Calculated properties

r2SCAN+D3(BJ) gives orthorhombic silicon disulfide (Ibam) (-0.75% uniaxial deformation along [010]) a mean atomic volume of 24.1 A^3/atom. As measured, unstrained SiS2 (Ibam) has a volume of 24.96 Å³/atom (diffraction).

PET-MAD-S 1.6 (machine-learned potential) predicts that BaCu3B2 (P6/mmm) has a Voigt–Reuss–Hill shear modulus of 43.62 GPa, an E_Hill of 115.9 GPa, a C11 of 164.4 GPa, a C12 of 79.21 GPa, a C13 of 88.26 GPa and a C33 of 171.6 GPa.

SevenNet-l3i5 (machine-learned potential) predicts that SrNi2Al3 (P6/mmm) has a bulk modulus K of 84 GPa.

DFT-LDA gives CdZn2S3 (P3m1) an orientationally averaged effective hole mass (harmonic average) of 0.399 mₑ.

vdW-DF3-opt2 predicts that PdAg3 (I4/mmm) has a heat of formation of -0.06 eV/atom.

DFT-LDA gives Y3SbTe2 (P-3m1) a near-Fermi-level density of states (DOS, window half-width ≈ 0.2 eV) of 0.458 states/eV per atom.

r²SCAN gives ordered In0.5Ga0.5BAs2 (Amm2) a heat of formation of 0.02 eV/atom.

HSE06+D3 gives mercurous fluoride (HgF) (I4/mmm) a mean atomic volume of 19.2 A^3/atom. Experiment gives it a volume of 18.25 Å³/atom (diffraction).

r2SCAN+D3(BJ) predicts that Au3SbSeTe3 (R3m) has a near-Fermi-level density of states (DOS, window half-width ≈ 0.2 eV) of 0.534 states/eV per atom.

HISS gives CdMg6S7 (R3m) a computed electronic band gap of 3.94 eV.

r²SCAN gives zincblende boron arsenide a mean atomic volume of 13.7 A^3/atom. In experiments on it, the volume is 13.63 Å³/atom (diffraction).

WC predicts that ScMnNiPt (F-43m) has a magnetic moment of 1.12 μ_B/atom.

r²SCAN predicts that AgLu2AsSe2 (I-4m2) (at the lattice parameters of AgIn2AsSe2) has a ⟨d_NN⟩ of 2.626 Å and a ⟨d⟩ from the Lu site to its 4 NNs of 2.654 Å.

r²SCAN predicts that CsScSeTe (R3m) has an orientationally averaged effective hole mass (harmonic average) of 0.371 mₑ.

DFT-LDA predicts that ilmenite cobalt titanate has a magnetic moment of 0.60 μ_B/atom.

rVV10 predicts that SrCaBi4O8 (Cm) (+2.4% biaxial strain in the (100) plane) (remark: without LO-TO splitting) has a maximum zone-center phonon frequency (no LO-TO splitting) of 635 1/cm.

EAM (force field) gives Ti2AgCuAl2 (P-6m2) (remark: doubtful: it relaxed to a cell whose proportions differ from the given one's by over 8%) a mean atomic volume of 17.1 A^3/atom.

GGA-PBEsol predicts that TiAl2 (P6222) (remark: without LO-TO splitting) has a maximum zone-center phonon frequency (no LO-TO splitting) of 341 1/cm.

GGA-PBEsol gives Ag2CuZn (P4mm) an elastic Debye temperature θ_D of 253.1 K.

PET-MAD-S 1.6+D3(BJ) (machine-learned potential) predicts that Ca4N2HI (R-3m) has a wavenumber of the lowest-lying optical phonon at the Brillouin zone centre (negative if imaginary) of 71.10 1/cm.

DD-r2SCANH gives Mg2SiO4 (I-42d) a computed electronic band gap of 8.71 eV. Experimentally, Mg2SiO4 (forsterite, olivine, Pnma) has a band gap of 8.8 eV (approximate).

HSE predicts that ordered Cd0.5Zn0.5Al1.5In0.5O4 (Cm) has a heat of formation of -2.21 eV/atom.

r2SCAN+SOC predicts that In7Sn2 (P-31m) ((11-20) biaxial strain, ε_∥ = +1.6%, ε_⊥ = 0) has a strain energy of 3.805 meV/atom and an average in-plane normal stress (+ tensile, − compressive) of 1.449 GPa.

HSE predicts that SrPbHf2S2O4 (Cm) has a computed electronic band gap of 2.98 eV.

r²SCAN predicts that Mg3Sc4Al (P4/mmm) has a heat of formation of -0.17 eV/atom.

GGA-PBEsol gives CaSi3Ge (Fmm2) a bulk modulus K of 73 GPa.

DFT-LDA predicts that MgB2GeO6 (R-3) has a mean atomic volume of 8.5 A^3/atom.

GGA-PBEsol gives ordered In0.5Ga0.5Sb (Pmm2) a mean atomic volume of 24.9 A^3/atom.

GGA-PBEsol predicts that YCuOSe (P4/nmm) (at 5 GPa) (remark: without LO-TO splitting) has a maximum zone-center phonon frequency (no LO-TO splitting) of 545 1/cm.

DFT-LDA predicts that CsInO2 (R-3m) has a computed electronic band gap of 2.09 eV.

HSEsol predicts that SrRhZn (P-6m2) has a wavenumber of the lowest-lying optical phonon at the Brillouin zone centre (negative if imaginary) of 105.5 1/cm.

HSE gives BaAu3Si (I4mm) a near-Fermi-level density of states (DOS, window half-width ≈ 0.2 eV) of 0.348 states/eV per atom.